Compound	Symmetry	Theory	Mean atomic volume [Å³ per atom]	experiment
Ag$_{2}$In	R3m	LDA	18.0	-
ordered Ge$_{0.25}$Si$_{0.75}$O$_{2}$	C2/m	LDA	8.1	-
MoO3	P4/nmm	PET-OMat-S (machine-learned potential)	14.6	MoO3 (Pnma): volume = 12.68 Å³/atom (293 K, diffraction)
PbSe	Cmcm	rev-vdW-DF2	28.7	PbSe (Fm-3m): volume = 28.71 Å³/atom (diffraction)
Co$_{3}$Pd$_{4}$	C2/m	LDA	12.6	-
GeSb$_{2}$SeTe$_{3}$	R3m	rev-vdW-DF2	29.7	-
W3GeSi5	Fmm2	PET-OMat-S (machine-learned potential)	14.0	-
HfSnGe2Si2N8	P1	PET-OMAD-S (machine-learned potential)	11.7	-